Calculated properties

With GGA-PBEsol, we obtain for CaPd2P4 (No. 139) a calculated electronic band gap of 0.00 eV. With rev-vdW-DF2, we obtain for AgGaGeSe4 (No. 82) a calculated electronic band gap of 1.12 eV. In experiments on Ag0.5Ga0.5Ge0.5Se2 (alloy, I-42d), the band gap is 1.86 eV. With HSEsol, we obtain for Cs2LiScCl6 (No. 164) a calculated electronic band gap of 5.46 eV. Calculations on Ba2AlTaO6 (Fm-3m) (on the lattice of Sr2AlTaO6) with GW (G0W0@r2SCAN) yield a calculated electronic band gap of 5.58 eV. With PBEsol+U+SOC, we obtain for DyTi2Co2 (No. 139) (+1.5% [100] uniaxial strain, lateral dimensions fixed) a calculated electronic band gap of 0.00 eV. Calculations on InPS2Se2 (No. 5) with r²SCAN yield a calculated electronic band gap of 2.23 eV. Calculations on BeS (No. 136) (+1.5% biaxial strain parallel to (001)) with mBJ yield a calculated electronic band gap of 4.60 eV. As measured, unstrained BeS (F-43m) has a band gap of 5.5 eV. With r²SCAN, we obtain for CaZrGeO5 (No. 15) (+0.8% biaxial strain parallel to (001)) a calculated electronic band gap of 4.47 eV.